Calculated properties

Q: What does HSEsol give for ZrRuCoAl (F-43m) (in the ZrRuCoGa lattice) (remark: doubtful)?
A: The calculated band gap is 0.63 eV.

Task: estimate the MACE-MPA-0 (machine-learned potential) result for MnFe6 (C2/m) (ε_[010] = +2%, uniaxial) (remark: not the ground state).
Answer: volume 10.9 Å³ per atom

Q: What does PBEsol+DMFT give for TiZrVTe6 (Cm) (biaxial ε∥ = +1.6%, (001) plane)?
A: The calculated band gap is 0.00 eV.

Task: estimate the r2SCAN result for CoNi4Cu2 (C2/m).
Answer: magnetic moment 0.62 μB per atom

Task: estimate the PBEsol result for Ti2Cu2Co2ZnAl (P-4m2).
Answer: density of states within about 0.2 eV of the Fermi level 0.910 states/eV per atom, shear modulus (Hill average) 61.36 GPa, Young's modulus (Hill average) 164.5 GPa, elastic constant C11 280.6 GPa, elastic constant C12 83.00 GPa and elastic constant C13 152.8 GPa

Task: estimate the r2SCAN result for wurtzite CdSe (P63mc) (+6.75% shear deformation between [11-20] and [0001]).
Answer: electron effective mass 0.10 electron masses
Measurements on unstrained CdSe (P63mc) find an electron mass of 0.13 m_e (mean value).

Q: What does PBEsol give for Zr4Pd5In (P4/mmm) (uniaxial [110] strain of +2%, laterally clamped)?
A: The calculated band gap is 0.00 eV.

Q: What does HSE06 give for LiAlSe2 (I-42d) (ε_[100] = -1.6%, uniaxial)?
A: The electron effective mass is 0.38 electron masses.

Task: estimate the HSE06+D3(BJ) result for C20H16Br4InS8Se8 (P-1) (at 2 GPa).
Answer: density of states within about 0.4 eV of the Fermi level 0.050 states/eV per atom

Q: What does PBE0 give for CrSiTe3 (R-3)?
A: The magnetic moment is 0.60 μB per atom.
In experiments on it, the saturation moment per atom is 0.56 μB (single crystal, 2 K, vibrating sample magnetometry).

Task: estimate the LDA result for Ti2InN (P63/mmc) (biaxial ε∥ = +3%, (0001) plane).
Answer: density of states within about 0.2 eV of the Fermi level 0.582 states/eV per atom

Q: What does PBEsol give for Ga2Al3As5 (Cm)?
A: The volume is 22.8 Å³ per atom.

Task: estimate the r2SCAN result for CO2 (Pbcn) (at a pressure of 0.5 GPa).
Answer: electron effective mass 0.71 electron masses

Q: What does r2SCAN give for Sc4FeZn (P4/mmm) (remark: doubtful: the average over energy may be far from the value at the Fermi level itself, and can even change the other way)?
A: The density of states within about 0.2 eV of the Fermi level is 0.825 states/eV per atom.

Task: estimate the HSE06 result for SrCaZnP2 (Cmc21).
Answer: calculated band gap 1.57 eV

Task: estimate the rVV10 result for C4O2Te4 (P21/c).
Answer: hole mass (harmonic mean over directions) 1.382 m_e

Q: What does PBEsol give for gamma-FeSi2?
A: The volume is 12.7 Å³ per atom.
In experiments on FeSi2 (P4/mmm), the volume is 12.47 Å³/atom (diffraction).

Q: What does r2SCAN-L give for ScPd6Te (P4/mmm)?
A: The calculated band gap is 0.00 eV.

Q: What does r2SCAN give for RbTlSc2S4 (P-6m2)?
A: The shear modulus (Hill average) is 31.73 GPa, the Young's modulus (Hill average) is 79.58 GPa, the elastic constant C11 is 97.45 GPa, the elastic constant C12 is 32.71 GPa and the elastic constant C13 is 29.86 GPa.

Q: What does SevenNet-0 (machine-learned potential) give for Sr2YRuO6 (P4/mmm)?
A: The formation energy is -2.26 eV per atom.

Q: What does MACE-MPA-0 (machine-learned potential) give for YGe3O6H3 (R3m)?
A: The formation energy is -1.54 eV per atom.

Task: estimate the rSCAN result for rock-salt InP (Fm-3m) (at 1 GPa).
Answer: volume 20.4 Å³ per atom
When InP (F-43m) at ambient pressure is measured, the volume is 25.27 Å³/atom (diffraction).

Q: What does mBEEF give for Pb2FeTaO6 (Pmm2) (+2% uniaxial strain along [001], other dimensions held) (remark: not the ground state)?
A: The magnetic moment is 0.50 μB per atom.

Q: What does PBEsol give for PbHg3S2Se2 (Fmm2)?
A: The hole mass (harmonic mean over directions) is 1.022 m_e, the shear modulus (Hill average) is 5.46 GPa, the Young's modulus (Hill average) is 15.76 GPa, the Poisson's ratio (Hill average) is 0.444 and the longitudinal speed of sound in a polycrystal is 2.715 km/s.

Q: What does r2SCAN+rVV10 give for SnO (Pca21) (ε_[100] = -1.5%, uniaxial)?
A: The longest distance from O to its first shell of neighbours is 2.124 Å and the mean transverse strain is 0.168 %.

Q: What does PBEsol give for Li2CN2 (I4/mmm) (+1% biaxial strain in the (001) plane)?
A: The static dielectric constant is 5.2.

Q: What does r2SCAN give for AgLi8 (I4/mmm) (remark: doubtful)?
A: The mean distance to the nearest neighbour is 2.813 Å, the lattice constant a is 8.788 Å, the lattice constant c is 4.251 Å and the mean distance from the Ag site to its 12 nearest neighbours is 2.876 Å.

Q: What does MGGAC give for V2Fe3Al (P4/mmm)?
A: The calculated band gap is 0.00 eV.

Task: estimate the r2SCAN+D3(BJ) result for Al3BN2Sb2 (Pm) (in the Ga3BN2Sb2 lattice).
Answer: mean distance to the nearest neighbour 1.991 Å and mean distance from the Al site to its first shell of neighbours 1.951 Å

Q: What does PET-MAD-S 1.6 (machine-learned potential) give for Cs2PtI6 (Fm-3m) (biaxial ε∥ = -0.75%, (111) plane)?
A: The volume is 41.9 Å³ per atom.
Measurements on unstrained Cs2PtI6 (Fm-3m) find a volume of 38.59 Å³/atom (diffraction).

Task: estimate the BEEF-vdW result for Ta3W2Co (Cmmm) (on the lattice of Ta3W2Mo).
Answer: density of states within about 0.4 eV of the Fermi level 0.755 states/eV per atom, spin polarisation near the Fermi level 14.92 % and largest spin moment on one atom 1.118 μB

Task: estimate the HSE06+D3 result for HgCl2 (Pnma) (biaxial ε∥ = +4.5%, (100) plane).
Answer: strain normal to the (100) plane -2.024 %